Computed values

vdW-DF-C09 predicts that SrH<sub>2</sub> (Pnma, No. 62) (constrained to the BaH<sub>2</sub> lattice) has a polycrystalline shear modulus in the Voigt-Reuss-Hill approximation of 15.22 GPa, a Hill Young's modulus E<sub>H</sub> of 34.05 GPa, a VRH Poisson's ratio of 0.118, a polycrystalline P-wave velocity of 3.558 km/s and a shear sound speed (polycrystalline) of 2.341 km/s.

MEAM (force field) predicts that TiV (Pm-3m, No. 221) has a polycrystalline shear modulus in the Voigt-Reuss-Hill approximation of 68.03 GPa, a Hill Young's modulus E<sub>H</sub> of 175.3 GPa, an energy relative to the P-6m2 phase of -80.29 meV atom⁻¹ and a VRH Poisson's ratio of 0.288.

PET-OMAD-S (machine-learned potential) predicts that InGa3Al3Sb7 (Cm) has a polycrystalline shear modulus in the Voigt-Reuss-Hill approximation of 25.96 GPa, a Hill Young's modulus E<sub>H</sub> of 65.99 GPa, a VRH Poisson's ratio of 0.271, an estimated Vickers hardness (empirical correlation) of 3.920 GPa, a polycrystalline P-wave velocity of 4.050 km/s and a shear sound speed (polycrystalline) of 2.270 km/s.

PET-OMAD-S (machine-learned potential) gives wurtzite MgSe a polycrystalline shear modulus in the Voigt-Reuss-Hill approximation of 11.25 GPa, a Hill Young's modulus E<sub>H</sub> of 31.34 GPa, a C11 of 66.30 GPa, a C12 of 47.56 GPa, a C13 of 35.40 GPa and a C33 of 70.15 GPa.

PET-OMAD-S (machine-learned potential) gives YSc<sub>5</sub>N<sub>6</sub> (P2/m, No. 10) a polycrystalline shear modulus in the Voigt-Reuss-Hill approximation of 152.2 GPa, a Hill Young's modulus E<sub>H</sub> of 361.8 GPa, a VRH Poisson's ratio of 0.188, a polycrystalline P-wave velocity of 9.170 km/s, a shear sound speed (polycrystalline) of 5.682 km/s and a Debye characteristic temperature from elastic data of 822.2 K.

PET-MAD-S 1.6 (machine-learned potential) predicts that NbTa<sub>2</sub>Si<sub>6</sub> (C2/m, No. 12) has a polycrystalline shear modulus in the Voigt-Reuss-Hill approximation of 135.7 GPa and a Hill Young's modulus E<sub>H</sub> of 314.3 GPa.

AM05 gives MgSnN<sub>2</sub> (R3m, No. 160) a polycrystalline shear modulus in the Voigt-Reuss-Hill approximation of 51.37 GPa, a Hill Young's modulus E<sub>H</sub> of 133.9 GPa, a C11 of 209.3 GPa, a C12 of 85.77 GPa, a C13 of 53.84 GPa and a C33 of 215.2 GPa.

DFT (r2SCAN) predicts that HfNF (F-43m, No. 216) has a polycrystalline shear modulus in the Voigt-Reuss-Hill approximation of 96.33 GPa, a Hill Young's modulus E<sub>H</sub> of 254.3 GPa, a C11 of 502.1 GPa, a C12 of 102.3 GPa and a C44 of 56.25 GPa.

GFN1-xTB (tight binding) predicts that ordered InAs<sub>0.75</sub>P<sub>0.25</sub> (P-43m, No. 215) has a polycrystalline shear modulus in the Voigt-Reuss-Hill approximation of 12.58 GPa, a Hill Young's modulus E<sub>H</sub> of 35.13 GPa, a C11 of 68.63 GPa, a C12 of 50.30 GPa, a C44 of 15.56 GPa and a VRH Poisson's ratio of 0.396.

MACE-MPA-0 (machine-learned potential) gives NaLaZr<sub>2</sub>O<sub>6</sub> (P4/mmm, No. 123) a polycrystalline shear modulus in the Voigt-Reuss-Hill approximation of 69.28 GPa, a Hill Young's modulus E<sub>H</sub> of 182.5 GPa, a C11 of 295.8 GPa, a C12 of 82.23 GPa, a C13 of 105.8 GPa and a C33 of 322.4 GPa.

Experimentally, ZnS (phase not stated) has a Young's modulus of 75 GPa (single crystal). Experimentally, ZnS (β, F-43m) has a shear modulus of 31.2 GPa. DFT-PBEsol gives ZnS (P42/mnm) a polycrystalline shear modulus in the Voigt-Reuss-Hill approximation of 17.02 GPa, a Hill Young's modulus E<sub>H</sub> of 47.32 GPa, a C11 of 77.00 GPa, a C12 of 69.99 GPa and a C13 of 55.90 GPa.

PET-OMat-S (machine-learned potential) predicts that Co3Ni2Si10 (Immm) has a polycrystalline shear modulus in the Voigt-Reuss-Hill approximation of 52.51 GPa, a Hill Young's modulus E<sub>H</sub> of 141.4 GPa, a VRH Poisson's ratio of 0.346, a polycrystalline P-wave velocity of 6.725 km/s, a shear sound speed (polycrystalline) of 3.262 km/s and a Debye characteristic temperature from elastic data of 465.3 K.

PET-OMat-S (machine-learned potential) predicts that ordered Sn<sub>0.1</sub>Si<sub>0.4</sub>Ge<sub>0.5</sub> (I-4, No. 82) has a polycrystalline shear modulus in the Voigt-Reuss-Hill approximation of 46.31 GPa, a Hill Young's modulus E<sub>H</sub> of 112.4 GPa, a C11 of 118.7 GPa, a C12 of 34.20 GPa, a C13 of 42.74 GPa and a C33 of 111.6 GPa.

PET-OMat-S (machine-learned potential) gives Y<sub>2</sub>Sc<sub>3</sub>N<sub>5</sub> (C2/m, No. 12) a polycrystalline shear modulus in the Voigt-Reuss-Hill approximation of 129.6 GPa and a Hill Young's modulus E<sub>H</sub> of 310.0 GPa.

PET-OMAD-S (machine-learned potential) predicts that Ta<sub>4</sub>WTi<sub>2</sub>C<sub>7</sub> (Cm, No. 8) has a polycrystalline shear modulus in the Voigt-Reuss-Hill approximation of 161.8 GPa, a Hill Young's modulus E<sub>H</sub> of 409.0 GPa, a VRH Poisson's ratio of 0.264, a polycrystalline P-wave velocity of 6.426 km/s, a shear sound speed (polycrystalline) of 3.638 km/s and a Debye characteristic temperature from elastic data of 549.1 K.

DFT-PBEsol gives B<sub>2</sub>NP (P3m1, No. 156) a polycrystalline shear modulus in the Voigt-Reuss-Hill approximation of 191.3 GPa, a Hill Young's modulus E<sub>H</sub> of 446.0 GPa, a C11 of 462.0 GPa, a C12 of 91.16 GPa, a C13 of 62.35 GPa and a C33 of 664.7 GPa.

PET-OMat-S (machine-learned potential) predicts that Li<sub>4</sub>AuInPb<sub>2</sub> (R-3m, No. 166) has a polycrystalline shear modulus in the Voigt-Reuss-Hill approximation of 15.22 GPa, a Hill Young's modulus E<sub>H</sub> of 40.38 GPa, a C11 of 67.66 GPa, a C12 of 27.47 GPa, a C13 of 20.96 GPa and a C33 of 75.63 GPa.

PET-MAD-S 1.6+D3(BJ) (machine-learned potential) gives Ru<sub>4</sub>Ge<sub>3</sub>Pb (R3, No. 146) a polycrystalline shear modulus in the Voigt-Reuss-Hill approximation of 66.55 GPa, a Hill Young's modulus E<sub>H</sub> of 173.6 GPa, a C11 of 247.1 GPa, a C12 of 110.2 GPa, a C13 of 92.22 GPa and a C33 of 249.3 GPa.

DFT-PBEsol gives ordered InAs<sub>0.5</sub>Sb<sub>0.5</sub> (P-4m2, No. 115) (remark: doubtful) a polycrystalline shear modulus in the Voigt-Reuss-Hill approximation of 20.82 GPa, a Hill Young's modulus E<sub>H</sub> of 54.59 GPa, a C11 of 77.89 GPa, a C12 of 29.09 GPa, a C13 of 37.93 GPa and a C33 of 68.12 GPa.

MACE-MPA-0 (machine-learned potential) gives SnSi<sub>2</sub>Ge<sub>3</sub> (Imm2, No. 44) a polycrystalline shear modulus in the Voigt-Reuss-Hill approximation of 30.58 GPa, a Hill Young's modulus E<sub>H</sub> of 79.20 GPa, a VRH Poisson's ratio of 0.295, an estimated Vickers hardness (empirical correlation) of 4.618 GPa, a polycrystalline P-wave velocity of 4.802 km/s and a shear sound speed (polycrystalline) of 2.590 km/s.

DFT-PBE predicts that Rb<sub>2</sub>TiF<sub>6</sub> (P-3m1, No. 164) has a polycrystalline shear modulus in the Voigt-Reuss-Hill approximation of 8.97 GPa, a Hill Young's modulus E<sub>H</sub> of 23.59 GPa, a C11 of 43.00 GPa, a C12 of 16.51 GPa and a C13 of 11.34 GPa.

Experimentally, CdSe (F-43m) has a Young's modulus of 53 GPa (film, on GaSb (211)B substrate, nanoindentation). Experimentally, CdSe (P63mc) has a shear modulus of 15.29 GPa (polycrystal, 295 K, from pulse-echo speeds of sound). AM05 gives zinc-blende CdSe (F-43m) a polycrystalline shear modulus in the Voigt-Reuss-Hill approximation of 15.98 GPa, a Hill Young's modulus E<sub>H</sub> of 43.23 GPa, a C11 of 61.20 GPa, a C12 of 42.73 GPa and a C44 of 23.08 GPa.

DFT-PBEsol predicts that Pb<sub>3</sub>BPO<sub>3</sub> (P6<sub>3</sub>/mmc, No. 194) has a polycrystalline shear modulus in the Voigt-Reuss-Hill approximation of 24.05 GPa, a Hill Young's modulus E<sub>H</sub> of 62.53 GPa, a C11 of 136.5 GPa, a C12 of 63.98 GPa, a C13 of 29.49 GPa and a C33 of 44.14 GPa.

MACE-MPA-0 (machine-learned potential) gives Pd<sub>2</sub>Co<sub>3</sub> (R-3m, No. 166) a polycrystalline shear modulus in the Voigt-Reuss-Hill approximation of 87.99 GPa, a Hill Young's modulus E<sub>H</sub> of 227.2 GPa, a C11 of 310.1 GPa, a C12 of 126.7 GPa, a C13 of 98.04 GPa and a C33 of 365.1 GPa.

PBE+U gives PbO (Fm-3m) a polycrystalline shear modulus in the Voigt-Reuss-Hill approximation of 37.80 GPa, a Hill Young's modulus E<sub>H</sub> of 98.66 GPa, a VRH Poisson's ratio of 0.305, a polycrystalline P-wave velocity of 3.667 km/s, a shear sound speed (polycrystalline) of 1.943 km/s and a Debye characteristic temperature from elastic data of 244.4 K.

PET-OMat-S (machine-learned potential) predicts that YSc<sub>6</sub>N<sub>7</sub> (R-3m, No. 166) has a polycrystalline shear modulus in the Voigt-Reuss-Hill approximation of 143.2 GPa, a Hill Young's modulus E<sub>H</sub> of 342.2 GPa, a C11 of 380.5 GPa, a C12 of 94.72 GPa, a C13 of 84.41 GPa and a C33 of 394.8 GPa.

SevenNet-l3i5+D3(BJ) (machine-learned potential) predicts that ordered Al0.5In0.5GaO3 (P-3m1) has a polycrystalline shear modulus in the Voigt-Reuss-Hill approximation of 68.64 GPa, a Hill Young's modulus E<sub>H</sub> of 184.0 GPa, a C11 of 280.8 GPa, a C12 of 193.2 GPa, a C13 of 120.9 GPa and a C33 of 301.2 GPa.

SevenNet-l3i5 (machine-learned potential) predicts that Mg<sub>2</sub>Bi (I4/mmm, No. 139) has a polycrystalline shear modulus in the Voigt-Reuss-Hill approximation of 8.91 GPa, a Hill Young's modulus E<sub>H</sub> of 24.95 GPa, an energy relative to the P6/mmm phase of -58.94 meV atom⁻¹, a VRH Poisson's ratio of 0.399, a polycrystalline P-wave velocity of 3.097 km/s and a shear sound speed (polycrystalline) of 1.268 km/s.

DFT (LDA) predicts that ordered Ga<sub>0.5</sub>Al<sub>0.5</sub>As (R3m, No. 160) (constrained to the GaAlP<sub>2</sub> lattice) has a polycrystalline shear modulus in the Voigt-Reuss-Hill approximation of 39.30 GPa, a Hill Young's modulus E<sub>H</sub> of 105.7 GPa, a C11 of 176.5 GPa, a C12 of 85.23 GPa, a C13 of 71.87 GPa and a C33 of 209.0 GPa.

PET-OMat-S (machine-learned potential) gives Sc2InN3 (P-3m1) a polycrystalline shear modulus in the Voigt-Reuss-Hill approximation of 109.7 GPa, a Hill Young's modulus E<sub>H</sub> of 273.4 GPa, a C11 of 357.8 GPa, a C12 of 101.8 GPa, a C13 of 88.37 GPa and a C33 of 343.8 GPa.

PET-MAD-S 1.6 (machine-learned potential) gives Ge3Si3N8 (Cc) a polycrystalline shear modulus in the Voigt-Reuss-Hill approximation of 116.5 GPa, a Hill Young's modulus E<sub>H</sub> of 293.7 GPa, a VRH Poisson's ratio of 0.260, an estimated Vickers hardness (empirical correlation) of 17.60 GPa, a polycrystalline P-wave velocity of 9.122 km/s and a shear sound speed (polycrystalline) of 5.193 km/s.

GFN1-xTB (tight binding) predicts that C5Si7 (Cm) has a polycrystalline shear modulus in the Voigt-Reuss-Hill approximation of 46.35 GPa, a Hill Young's modulus E<sub>H</sub> of 123.1 GPa, a VRH Poisson's ratio of 0.328, a polycrystalline P-wave velocity of 8.304 km/s, a shear sound speed (polycrystalline) of 4.206 km/s and a Debye characteristic temperature from elastic data of 588.7 K.